First-principles data

Formula	Space group	Case	measured	Functional	Remark	Result
Ta3W6NbMo2	Immm	-	-	GGA-PBEsol	-	density of states within about 0.4 eV of the Fermi level 0.477 states/eV per atom
Ba2FeGa	R3m	-	-	MACE-MPA-0 (machine-learned potential)	-	volume 39.9 Å³ per atom
Mg3Sc2O6	R3m	-	-	GGA-PBEsol	-	mean electron mass 0.79 electron masses
CaMg2Hg2	I4/mmm	-	-	r²SCAN	-	density 6.597 g/cm³; mean distance to the nearest neighbour 2.945 Å; lattice constant a 4.367 Å; lattice constant c 12.93 Å; mean distance from the Hg site to its 5 nearest neighbours 2.839 Å
Ga4Pb	I4/m	-	-	optB88-vdW	-	energy of formation 0.05 eV per atom
MgCd3	Pm-3m	-	-	SCAN	-	density of states within about 0.2 eV of the Fermi level 0.343 states/eV per atom; mean Fermi velocity 12.80 10⁵ m/s
TaRuO4	Cmmm	-	-	r²SCAN	doubtful	lowest optical phonon at the zone centre (negative if imaginary) 53.64 cm⁻¹
Ag2CdVTe4	I-42m	-	-	HSE03	-	net moment 0.14 μB per atom
Na2Ag2TiSe4	C222	-	-	r²SCAN	-	hole mass (harmonic mean over directions) 0.666 m_e
SrLuAuS3	Cmcm	-	-	WC	-	calculated band gap 1.51 eV
lithium tellurite	P321	-	-	MACE-MPA-0 (machine-learned potential)	without LO-TO splitting	top optical phonon 724 cm⁻¹
scheelite zirconium germanate	-	biaxially strained by +1.5% in the (001) plane	unstrained ZrGeO4 (I41/a): highest zone-centre phonon 802 cm⁻¹ (powder, Raman spectroscopy)	GGA-PBEsol	without LO-TO splitting	top optical phonon 742 cm⁻¹
AgAlIn2	Amm2	-	-	PET-OMat-S (machine-learned potential)	-	energy of formation 0.05 eV per atom
In3Ga2Al2As7	R3m	in the In3Ga2Al2Sb7 lattice	-	PET-OMAD-S+D3(BJ) (machine-learned potential)	without LO-TO splitting	top optical phonon 299 cm⁻¹
K2PdH6	Fm-3m	-	-	r²SCAN	without LO-TO splitting	top optical phonon 1976 cm⁻¹
TiGa3N4	Pm-3m	-	-	PET-OMAD-S (machine-learned potential)	-	energy of formation -0.51 eV per atom
CaPb2Br6	R-3m	-	-	PBE0	-	calculated smallest direct gap 4.195 eV
CoRh3Fe2Ga2	Fmmm	-	-	r2SCAN+rVV10	-	calculated band gap 0.00 eV
CoNi3Pt2	P3m1	-	-	MACE-MPA-0 (machine-learned potential)	without LO-TO splitting	top optical phonon 255 cm⁻¹
BiInO2S	P4mm	-	-	SevenNet-l3i5 (machine-learned potential)	-	bulk modulus 80 GPa
antifluorite lithium telluride	Fm-3m	biaxially strained by -1.5% in the (001) plane	-	LC-ωPBE	-	calculated band gap 7.23 eV
PtSi4C4Sn	P3m1	+1.5% equibiaxial strain in (11-20), other strain components zero	-	HSE12s+SOC	-	calculated band gap 0.00 eV
Mg2TaN3	Cmc2_1	-	-	LDA	-	energy of formation -1.33 eV per atom
AgCuAl6	Fm-3m	-	-	PET-OMAD-S (machine-learned potential)	-	bulk modulus 96 GPa
LuIn2Al	P4/mmm	-	-	HSE12s	-	lowest optical phonon at the zone centre (negative if imaginary) 92.32 cm⁻¹
Cr4N	Cmmm	-	-	HISS	doubtful: it relaxed to a cell whose proportions differ from the given one's by over 8%	lowest optical phonon at the zone centre (negative if imaginary) -113.0 cm⁻¹
strontium zirconate	Imma	-	SrZrO3 (Pnma): volume 13.79 Å³/atom (diffraction)	PET-MAD-S 1.6+D3(BJ) (machine-learned potential)	-	volume 13.8 Å³ per atom
CsLi2TeI	I4mm	-	-	PET-OMAD-S (machine-learned potential)	-	shear modulus (Hill average) 8.68 GPa; Young's modulus (Hill average) 21.66 GPa; elastic constant C11 31.12 GPa; elastic constant C12 4.17 GPa; elastic constant C13 8.99 GPa; elastic constant C33 22.73 GPa
Ti2SO2	C2	-	-	SevenNet-l3i5 (machine-learned potential)	-	highest zone-centre vibration of the computed cell 492.3 cm⁻¹
GaB2NSb2	P3m1	in the GaB2NAs2 lattice	-	TASK	-	density of states within about 0.2 eV of the Fermi level 0.046 states/eV per atom
MgAl2B6	R-3m	-	-	rSCAN	doubtful: it includes the strain energy of another functional's geometry	energy of mixing from AlB2 and MgB2 in the P6/mmm structure -42.58 meV/atom
In4NSb3	Pmm2	-	-	LDA	doubtful: it includes the strain energy of another functional's geometry	energy of formation 0.06 eV per atom